{"formula": "In3Ga2As3Sb2", "sg": "I-4m2", "case": "-2.4% uniaxial strain along [100]", "xc": "HSE", "calculated direct band gap [eV]": 0.175}
{"formula": "Cl2 Nb1 Se2", "case": "ultrathin sheet, uniaxial strain ε_yy = -2%, y in-plane and ⊥ shortest lattice vector", "xc": "HSE", "calculated direct band gap [eV]": 2.233, "energy difference ΔE with respect to the unstrained lattice [meV per atom]": 2.813, "uniaxial stress as force per unit width (positive for tension) [N/m]": -1.183}
{"formula": "orthorhombic Cu2 S2 Se2 Ti1 Zn1", "sg": "Fmm2, #42", "xc": "HSE", "calculated direct band gap [eV]": 1.616, "reciprocal of the direction-averaged inverse hole effective mass [m_0]": 0.839}
{"formula": "orthorhombic Cd6 S1 Se4 Te1", "sg": "C222, #21", "xc": "TPSSh", "calculated direct band gap [eV]": 1.327}
{"formula": "orthorhombic Ge2 N2 O1", "sg": "Imm2, #44", "case": "-1% equibiaxial strain in (100)", "xc": "GGA-PBEsol", "calculated direct band gap [eV]": 3.172}
{"formula": "trigonal Al3 Ga3 In2 N8", "sg": "P3m1, #156", "xc": "GW (G0W0 from HSE06)", "calculated direct band gap [eV]": 2.522}
{"formula": "tetragonal Br1 Li1 O2", "sg": "P4₂/ncm, #138", "case": "-2.4% equibiaxial strain in (001)", "xc": "r²SCAN+D3(BJ)", "calculated direct band gap [eV]": 1.746}
{"formula": "tetragonal Pb1 Sn1 Te2", "sg": "P4/mmm, #123", "xc": "HSE", "calculated direct band gap [eV]": 0.346}
{"formula": "PbSn2Mg2Te5", "sg": "I4mm", "xc": "HSE", "calculated direct band gap [eV]": 0.944}
{"formula": "tetragonal yttrium orthoniobate (YNbO₄)", "sg": "P4̄m2, #115", "xc": "PBEsol+SOC", "calculated direct band gap [eV]": 2.073, "experiment": "YNbO4 (C2/c): optical gap 4.4 eV (at an unstated temperature, from Tauc plots of transmittance, on a single crystal)"}
{"formula": "orthorhombic Br2 O4 Pb2 Sn1 Te1", "sg": "Amm2, #38", "case": "+2.4% equibiaxial strain in (100)", "xc": "r²SCANh", "calculated direct band gap [eV]": 2.518}
{"formula": "MgGa2O4", "sg": "Pnma", "xc": "MN12-SX", "calculated direct band gap [eV]": 5.224}